First-principles data

Calculations on Zr<sub>2</sub>InC MAX phase with r²SCAN yield an orientation-averaged shear modulus G of 88.7 GPa, a stiffness matrix element C12 of 66.1 GPa, a stiffness matrix element C13 of 62.1 GPa and a stiffness matrix element C44 of 78.3 GPa.

With DFT-LDA, we obtain for rock-salt HfC an orientation-averaged shear modulus G of 198 GPa, a Young's modulus (isotropic average) of 475 GPa, an isotropic Poisson ratio ν of 0.198, a stiffness matrix element C11 of 570 GPa, a stiffness matrix element C12 of 108 GPa and a stiffness matrix element C13 of 108 GPa. In experiments on it, the shear modulus is 193 GPa (polycrystal, 298 K, C/Hf 0.967, adjusted to zero porosity), the Young's modulus is 424 GPa (rock salt), the Poisson's ratio is 0.18 (cubic), the C11 is 500 GPa and the C12 is 114 GPa (B1 NaCl, 298 K).

Calculations on rock-salt SnTe (space group Fm-3m) with HSE (remark: perhaps up to 10% too high, since a strain may close the gap in r²SCAN, which corrects its k-mesh) yield an orientation-averaged shear modulus G of 31.1 GPa, a Young's modulus (isotropic average) of 75.5 GPa, an isotropic Poisson ratio ν of 0.216, a stiffness matrix element C11 of 128 GPa, a stiffness matrix element C12 of 2.2 GPa and a stiffness matrix element C13 of 2.2 GPa. Experimentally, it has a shear modulus of 19.7 GPa (ultrasonic pulse echo), a Young's modulus of 51.2 GPa (ultrasonic pulse echo), a Poisson's ratio of 0.3 (ultrasonic pulse echo), a C11 of 112.5 GPa (298 K) and a C12 of 2.1 GPa (cubic, 293 K).

With MS2, we obtain for rhombohedral Sb<sub>2</sub>Te<sub>3</sub> an orientation-averaged shear modulus G of 10.9 GPa, a Young's modulus (isotropic average) of 23.9 GPa, an isotropic Poisson ratio ν of 0.0987, a stiffness matrix element C11 of 62.7 GPa, a stiffness matrix element C12 of 13.8 GPa and a stiffness matrix element C13 of 1.8 GPa. In experiments on it, the shear modulus is 18 GPa (polycrystal, 300 K, resonant ultrasound) and the Young's modulus is 45 GPa (polycrystal, 300 K, resonant ultrasound).

Calculations on hcp Zn with HSE06+D3 yield an orientation-averaged shear modulus G of 56.0 GPa, a Young's modulus (isotropic average) of 137 GPa, an isotropic Poisson ratio ν of 0.223, a stiffness matrix element C11 of 228 GPa, a stiffness matrix element C12 of 46.8 GPa and a stiffness matrix element C13 of 52.7 GPa. Experiment gives Zn (P63/mmc) a shear modulus of 41.9 GPa (hexagonal), a Young's modulus of 105 GPa (hcp), a Poisson's ratio of 0.25 (polycrystal, 295 K), a C11 of 161 GPa (hcp, single crystal, 298 K), a C12 of 36.4 GPa (single crystal, 300 K) and a C13 of 50.1 GPa (hcp).

Calculations on rhodochrosite (MnCO3) (space group R-3c) with LAK yield an orientation-averaged shear modulus G of 47.5 GPa, a Young's modulus (isotropic average) of 125 GPa, an isotropic Poisson ratio ν of 0.315, a stiffness matrix element C11 of 217 GPa, a stiffness matrix element C12 of 92.3 GPa and a stiffness matrix element C13 of 76.3 GPa. As measured, it has a C11 of 224 GPa (Brillouin scattering), a C12 of 93 GPa (Brillouin scattering) and a C13 of 76 GPa (Brillouin scattering).

With r2SCAN+D4, we obtain for rutile NiF<sub>2</sub> (space group P4<sub>2</sub>/mnm) an orientation-averaged shear modulus G of 40.3 GPa, a Young's modulus (isotropic average) of 109 GPa, an isotropic Poisson ratio ν of 0.359, a stiffness matrix element C11 of 145 GPa, a stiffness matrix element C12 of 125 GPa and a stiffness matrix element C13 of 101 GPa. In experiments on NiF2 (P42/mnm), the shear modulus is 45.2 GPa (single crystal, Voigt-Reuss-Hill average of measured single-crystal constants), the Poisson's ratio is 0.331 (rutile, 300 K, Hill average from single-crystal elastic constants, ultrasonic pulse), the C11 is 145 GPa (300 K, ultrasonic pulse superposition), the C12 is 110.4 GPa (300 K, ultrasonic pulse superposition) and the C13 is 90.9 GPa (300 K, ultrasonic pulse superposition).

With PBE0, we obtain for wurtzite-derived BeSiN<sub>2</sub> an orientation-averaged shear modulus G of 188 GPa, a Young's modulus (isotropic average) of 447 GPa, an isotropic Poisson ratio ν of 0.190, a stiffness matrix element C11 of 530 GPa, a stiffness matrix element C12 of 129 GPa and a stiffness matrix element C13 of 84.7 GPa.

With r2SCANh, we obtain for RbTi2(PO4)3 (space group R-3c) an orientation-averaged shear modulus G of 64.5 GPa, a Young's modulus (isotropic average) of 166 GPa, an isotropic Poisson ratio ν of 0.291, a stiffness matrix element C11 of 185 GPa, a stiffness matrix element C12 of 76.2 GPa and a stiffness matrix element C13 of 114 GPa.

With vdW-DF2, we obtain for powellite (CaMoO<sub>4</sub>) an orientation-averaged shear modulus G of 36.9 GPa, a Young's modulus (isotropic average) of 95.2 GPa, an isotropic Poisson ratio ν of 0.290, a stiffness matrix element C11 of 133 GPa, a stiffness matrix element C12 of 52.9 GPa and a stiffness matrix element C13 of 48.7 GPa. In experiments on it, the shear modulus is 39.84 GPa (293 K, Hill average from single-crystal elastic constants), the Young's modulus is 103 GPa, the Poisson's ratio is 0.286 (tetragonal, single crystal, 298 K, Hill average of single-crystal constants, adiabatic, ultrasonic pulse), the C11 is 144 GPa (single crystal, 293 K), the C12 is 66.4 GPa (single crystal) and the C13 is 44.8 GPa (single crystal, 293 K).

With rVV10, we obtain for cubic Laves phase NbCr<sub>2</sub> an orientation-averaged shear modulus G of 67.1 GPa, a Young's modulus (isotropic average) of 183 GPa, an isotropic Poisson ratio ν of 0.366, a stiffness matrix element C11 of 306 GPa, a stiffness matrix element C12 of 188 GPa and a stiffness matrix element C13 of 188 GPa. Experiment gives NbCr2 (Fd-3m) a shear modulus of 81.7 GPa (experiment quoted from Thoma et al. 1997), a Young's modulus of 214.1 GPa (experiment quoted from Chu et al. 1995) and a Poisson's ratio of 0.32 (experiment quoted from Thoma et al. 1997).

Calculations on LiCrGe<sub>2</sub>O<sub>6</sub> (space group P2<sub>1</sub>/c) with r2SCAN+U yield an orientation-averaged shear modulus G of 64.1 GPa, a Young's modulus (isotropic average) of 161 GPa, an isotropic Poisson ratio ν of 0.256, a stiffness matrix element C11 of 203 GPa, a stiffness matrix element C12 of 85.2 GPa and a stiffness matrix element C13 of 69.5 GPa.

Calculations on half-Heusler GdPdBi with DFT-LDA yield an orientation-averaged shear modulus G of 42.8 GPa, a Young's modulus (isotropic average) of 111 GPa, an isotropic Poisson ratio ν of 0.303, a stiffness matrix element C11 of 153 GPa, a stiffness matrix element C12 of 65.0 GPa and a stiffness matrix element C13 of 65.0 GPa. Experimentally, it has a Young's modulus of 102 GPa (half-Heusler, polycrystal, spark plasma sintered, PEM).

Calculations on Ti<sub>3</sub>SiC<sub>2</sub> (space group P6<sub>3</sub>/mmc) with HSEsol yield an orientation-averaged shear modulus G of 166 GPa, a Young's modulus (isotropic average) of 396 GPa, an isotropic Poisson ratio ν of 0.192, a stiffness matrix element C11 of 425 GPa, a stiffness matrix element C12 of 102 GPa and a stiffness matrix element C13 of 115 GPa. When it is measured, the shear modulus is 139 GPa, the Young's modulus is 320 GPa (approximate value) and the Poisson's ratio is 0.192 (polycrystal, 298 K, resonant ultrasound spectroscopy).

Calculations on LiN3 (space group C2/m) with r2SCAN0 yield an orientation-averaged shear modulus G of 18.8 GPa, a Young's modulus (isotropic average) of 48.8 GPa, an isotropic Poisson ratio ν of 0.300, a stiffness matrix element C11 of 76.3 GPa, a stiffness matrix element C12 of 21.9 GPa and a stiffness matrix element C13 of 15.9 GPa.

Calculations on ZnSO<sub>4</sub>·7H<sub>2</sub>O (space group P2<sub>1</sub>2<sub>1</sub>2<sub>1</sub>) with PBE0 yield an orientation-averaged shear modulus G of 11.9 GPa, a Young's modulus (isotropic average) of 30.8 GPa, an isotropic Poisson ratio ν of 0.295, a stiffness matrix element C11 of 39.1 GPa, a stiffness matrix element C12 of 19.6 GPa and a stiffness matrix element C13 of 18.3 GPa.

Calculations on Ti5Si3 (space group P63/mcm) with BLYP yield an orientation-averaged shear modulus G of 79.7 GPa, a Young's modulus (isotropic average) of 197 GPa, an isotropic Poisson ratio ν of 0.235, a stiffness matrix element C11 of 244 GPa, a stiffness matrix element C12 of 99.0 GPa and a stiffness matrix element C13 of 50.1 GPa. Experimentally, it has a shear modulus of 96 GPa (single crystal, Hill average of elastic constants measured by resonance), a Young's modulus of 235 GPa (polycrystal, nanoindentation at 50 mN), a Poisson's ratio of 0.22 (hexagonal D88 (Mn5Si3 type), single crystal, derived from measured single-crystal elastic constants), a C11 of 285 GPa (hexagonal Ti5Si3, 298 K), a C12 of 106 GPa (single crystal, rectangular parallelepiped resonance) and a C13 of 53 GPa.

With vdW-DF2, we obtain for K2NiF4-type Sr<sub>2</sub>RuO<sub>4</sub> an orientation-averaged shear modulus G of 62.4 GPa, a Young's modulus (isotropic average) of 160 GPa, an isotropic Poisson ratio ν of 0.281, a stiffness matrix element C11 of 221 GPa, a stiffness matrix element C12 of 82.3 GPa and a stiffness matrix element C13 of 70.3 GPa. In experiments on Sr2RuO4 (I4/mmm), the shear modulus is 66.79 GPa (single crystal, 295 K), the C11 is 232 GPa (single crystal, 300 K, resonant ultrasound spectroscopy), the C12 is 106 GPa (single crystal, 300 K, resonant ultrasound spectroscopy) and the C13 is 71 GPa (300 K, resonant ultrasound spectroscopy).

With SCAN, we obtain for Ti2InC (space group P63/mmc) an orientation-averaged shear modulus G of 107 GPa, a Young's modulus (isotropic average) of 257 GPa, an isotropic Poisson ratio ν of 0.198, a stiffness matrix element C11 of 310 GPa, a stiffness matrix element C12 of 73.0 GPa and a stiffness matrix element C13 of 60.8 GPa.

Calculations on calcite CaCO<sub>3</sub> (space group R-3c) with r²SCAN yield an orientation-averaged shear modulus G of 33.4 GPa, a Young's modulus (isotropic average) of 88.4 GPa, an isotropic Poisson ratio ν of 0.323, a stiffness matrix element C11 of 160 GPa, a stiffness matrix element C12 of 66.0 GPa and a stiffness matrix element C13 of 60.7 GPa. When it is measured, the shear modulus is 31.74 GPa (calcite, 298 K, Hill average from measured single-crystal stiffnesses, ultrasonic pulse), the Young's modulus is 88.3 GPa (polycrystal, 298 K, pressed powder compact, extrapolated to zero porosity, four-point beam flexure), the Poisson's ratio is 0.317 (calcite, 298 K, Hill average from measured single-crystal stiffnesses, ultrasonic pulse), the C11 is 144 GPa (single crystal, at 273 or 293 K), the C12 is 57.9 GPa (calcite) and the C13 is 51.1 GPa (calcite).

With HSE06+D3, we obtain for chalcopyrite CuInSe<sub>2</sub> an orientation-averaged shear modulus G of 23.3 GPa, a Young's modulus (isotropic average) of 62.6 GPa, an isotropic Poisson ratio ν of 0.342, a stiffness matrix element C11 of 83.2 GPa, a stiffness matrix element C12 of 56.5 GPa and a stiffness matrix element C13 of 57.4 GPa. As measured, CuInSe2 (I-42d) has a shear modulus of 21.81 GPa (polycrystal, 295 K, from pulse-echo speeds of sound), a Young's modulus of 68.8 GPa (chalcopyrite, ultrasound) and a Poisson's ratio of 0.35 (polycrystal, 295 K, from pulse-echo speeds of sound).

With HSE06+D3, we obtain for α-WB an orientation-averaged shear modulus G of 255 GPa, a Young's modulus (isotropic average) of 629 GPa, an isotropic Poisson ratio ν of 0.236, a stiffness matrix element C11 of 670 GPa, a stiffness matrix element C12 of 259 GPa and a stiffness matrix element C13 of 256 GPa. Measurements on WB (β, orthorhombic Bf CrB-type, Cmcm) find a Young's modulus of 608 GPa.

With PBE0, we obtain for NaCl-type CaSe an orientation-averaged shear modulus G of 34.8 GPa, a Young's modulus (isotropic average) of 85.0 GPa, an isotropic Poisson ratio ν of 0.220, a stiffness matrix element C11 of 111 GPa, a stiffness matrix element C12 of 20.1 GPa and a stiffness matrix element C13 of 20.1 GPa.

Calculations on spinel ZnFe2O4 (space group Fd-3m) with BLYP yield an orientation-averaged shear modulus G of 58.0 GPa, a Young's modulus (isotropic average) of 153 GPa, an isotropic Poisson ratio ν of 0.322, a stiffness matrix element C11 of 195 GPa, a stiffness matrix element C12 of 118 GPa and a stiffness matrix element C13 of 118 GPa. Experiment gives it a shear modulus of 62.5 GPa (single crystal, Hill average of ultrasonic elastic constants of Watanabe et al.), a C11 of 233.8 GPa (single crystal, 0 K, ultrasound velocity) and a C12 of 148.4 GPa (ultrasonic phase comparison).

Calculations on Ta<sub>4</sub>AlC<sub>3</sub> MAX phase with revPBE yield an orientation-averaged shear modulus G of 145 GPa, a Young's modulus (isotropic average) of 360 GPa, an isotropic Poisson ratio ν of 0.240, a stiffness matrix element C11 of 444 GPa, a stiffness matrix element C12 of 126 GPa and a stiffness matrix element C13 of 134 GPa. Experimentally, it has a shear modulus of 132 GPa, a Young's modulus of 324 GPa (β, 413 MAX phase) and a Poisson's ratio of 0.23 (β).

With vdW-DF-cx, we obtain for wurtzite ZnS (space group P63mc) an orientation-averaged shear modulus G of 32.3 GPa, a Young's modulus (isotropic average) of 84.9 GPa, an isotropic Poisson ratio ν of 0.314, a stiffness matrix element C11 of 122 GPa, a stiffness matrix element C12 of 58.7 GPa and a stiffness matrix element C13 of 45.0 GPa. When it is measured, the shear modulus is 33.3 GPa (single crystal), the Young's modulus is 87.3 GPa (single crystal), the Poisson's ratio is 0.31 (single crystal), the C11 is 122 GPa (single crystal, ultrasonic), the C12 is 66.3 GPa and the C13 is 50.9 GPa.

With PBE0, we obtain for CoPt<sub>3</sub> (space group Pm-3m) an orientation-averaged shear modulus G of 82.2 GPa, a Young's modulus (isotropic average) of 220 GPa, an isotropic Poisson ratio ν of 0.337, a stiffness matrix element C11 of 282 GPa, a stiffness matrix element C12 of 196 GPa and a stiffness matrix element C13 of 196 GPa. In the lab, it shows a C11 of 297 GPa (L12 ordered (Cu3Au type), single crystal, 300 K, inelastic neutron scattering).

With RPBE, we obtain for cubic BaZrO<sub>3</sub> an orientation-averaged shear modulus G of 86.8 GPa, a Young's modulus (isotropic average) of 215 GPa, an isotropic Poisson ratio ν of 0.241, a stiffness matrix element C11 of 266 GPa, a stiffness matrix element C12 of 74.8 GPa and a stiffness matrix element C13 of 74.8 GPa. When BaZrO3 (Pm-3m) is measured, the shear modulus is 103 GPa, the Young's modulus is 243 GPa and the Poisson's ratio is 0.31.

Calculations on V<sub>2</sub>GeC MAX phase with PBE0 yield an orientation-averaged shear modulus G of 124 GPa, a Young's modulus (isotropic average) of 314 GPa, an isotropic Poisson ratio ν of 0.260, a stiffness matrix element C11 of 333 GPa, a stiffness matrix element C12 of 157 GPa and a stiffness matrix element C13 of 155 GPa.

With GGA-PBE, we obtain for rutile CoF<sub>2</sub> an orientation-averaged shear modulus G of 31.3 GPa, a Young's modulus (isotropic average) of 85.2 GPa, an isotropic Poisson ratio ν of 0.360, a stiffness matrix element C11 of 113 GPa, a stiffness matrix element C12 of 94.8 GPa and a stiffness matrix element C13 of 82.6 GPa. As measured, CoF2 (P42/mnm) has a shear modulus of 39.22 GPa (rutile, 298 K, Hill average from single-crystal elastic constants, resonance) and a Poisson's ratio of 0.347 (rutile, 298 K, Hill average from single-crystal elastic constants, ultrasonic pulse).

With PBE+U, we obtain for CoPdO<sub>2</sub> delafossite an orientation-averaged shear modulus G of 89.7 GPa, a Young's modulus (isotropic average) of 234 GPa, an isotropic Poisson ratio ν of 0.307, a stiffness matrix element C11 of 308 GPa, a stiffness matrix element C12 of 112 GPa and a stiffness matrix element C13 of 124 GPa.

With AM05, we obtain for Lu (space group P63/mmc) an orientation-averaged shear modulus G of 35.2 GPa, a Young's modulus (isotropic average) of 85.3 GPa, an isotropic Poisson ratio ν of 0.212, a stiffness matrix element C11 of 98.0 GPa, a stiffness matrix element C12 of 29.1 GPa and a stiffness matrix element C13 of 22.1 GPa. In experiments on it, the shear modulus is 27.2 GPa (hcp, 300 K), the Young's modulus is 69.4 GPa (polycrystal, 300 K), the Poisson's ratio is 0.261 (298 K), the C11 is 86.2 GPa (single crystal), the C12 is 32 GPa (single crystal) and the C13 is 28.1 GPa (hcp, single crystal, 147.4 K).